First-principles data

* CrRu6Ga5 [Immm]: r2SCAN net magnetic moment μ 0.1 Bohr magnetons per atom
* V3CoGaN [P213]: r2SCAN net magnetic moment μ 0.3 Bohr magnetons per atom
* MgRu2Se5 (magnesium ruthenium selenide) [Pmn21]: r2SCAN+rVV10 net magnetic moment μ 0.0 Bohr magnetons per atom
* SrTiNb2N5 (strontium titanium niobium nitride) [Amm2]: r2SCAN net magnetic moment μ 0.0 Bohr magnetons per atom
* Sr4CaSi2 [C2/c]: r2SCAN net magnetic moment μ 0.0 Bohr magnetons per atom
* Nb2Sr3CS4 [Pm]: r2SCAN net magnetic moment μ 0.0 Bohr magnetons per atom
* SrMnGa2O6 (strontium manganese gallium oxide) [I41/a]: r2SCAN+U (remark: the magnetic order is undecided) net magnetic moment μ 0.3 Bohr magnetons per atom
* Zr2CuSi (zirconium copper silicide) [P21/c]: r2SCAN net magnetic moment μ 0.0 Bohr magnetons per atom
* Cu6InP3 (copper indium phosphide) [P4/mmm]: r2SCAN+rVV10 net magnetic moment μ 0.0 Bohr magnetons per atom
* Nb3V2Te4 (niobium vanadium telluride) [C2/m]: PBEsol (remark: the magnetic order is undecided) net magnetic moment μ 0.0 Bohr magnetons per atom
* Sc2CdGa intermetallic [Fm-3m]: r2SCAN (remark: the magnetic order is undecided) net magnetic moment μ 0.1 Bohr magnetons per atom
* CoFeF6 (cobalt iron fluoride) [P6/m]: r2SCAN+U (remark: the magnetic order is undecided) net magnetic moment μ 0.0 Bohr magnetons per atom
* TiSnWO7 (titanium tin tungsten oxide) [P-1]: r2SCAN+rVV10 net magnetic moment μ 0.0 Bohr magnetons per atom
* NiPd3 [P63/mmc]: r2SCAN net magnetic moment μ 0.5 Bohr magnetons per atom
* MgSr3GeP4 [Pnna]: r2SCAN net magnetic moment μ 0.0 Bohr magnetons per atom
* ZrRuTe (zirconium ruthenium telluride) [F-43m]: r2SCAN net magnetic moment μ 0.0 Bohr magnetons per atom
* Ti7Ge (titanium germanide) [P-6m2]: r2SCAN (remark: the magnetic order is undecided) net magnetic moment μ 0.1 Bohr magnetons per atom
* Sr4AlTaO8 [Cmmm]: r2SCAN net magnetic moment μ 0.0 Bohr magnetons per atom
* BaMnGa3 intermetallic [Pm-3m]: SCAN net magnetic moment μ 0.0 Bohr magnetons per atom
* CaIn2Sb2 (calcium indium antimonide) [R-3m]: r2SCAN+rVV10 net magnetic moment μ 0.0 Bohr magnetons per atom
* CsKCoH3 (cesium potassium cobalt hydride) [C2/m]: r2SCAN net magnetic moment μ 0.0 Bohr magnetons per atom
* Ni5PdO8 (nickel palladium oxide) [Pmmm]: r2SCAN net magnetic moment μ 0.0 Bohr magnetons per atom
* GaB [P-3]: r2SCAN net magnetic moment μ 0.0 Bohr magnetons per atom
* Cs2Au2Sn intermetallic [Fdd2]: r2SCAN net magnetic moment μ 0.0 Bohr magnetons per atom
* Cr2Bi3 intermetallic [Immm]: r2SCAN+rVV10 net magnetic moment μ 0.0 Bohr magnetons per atom
* CuFeO2 (copper iron oxide) [I-42d]: r2SCAN+U net magnetic moment μ 0.0 Bohr magnetons per atom [experimental value: CuFeO2 (delafossite, rhombohedral, R-3m): saturation moment per atom = 1.25 μB (powder, in a saturating field, 8 K, pulsed-field magnetization)]
* hexagonal Pd2Ge [P-62m]: PBEsol net magnetic moment μ 0.0 Bohr magnetons per atom
* Ga2Au2SiO4 [P1]: r2SCAN net magnetic moment μ 0.0 Bohr magnetons per atom
* Gd2Mg2O5 (gadolinium magnesium oxide) [Pnnm]: r2SCAN net magnetic moment μ 0.0 Bohr magnetons per atom
* Al2MgGeO6 [P21/c]: r2SCAN net magnetic moment μ 0.0 Bohr magnetons per atom
* MoReO6 [Pn-3]: r2SCAN+U net magnetic moment μ 0.0 Bohr magnetons per atom
* Fe3Sb2 (iron antimonide) [R-3m]: r2SCAN+rVV10 net magnetic moment μ 1.6 Bohr magnetons per atom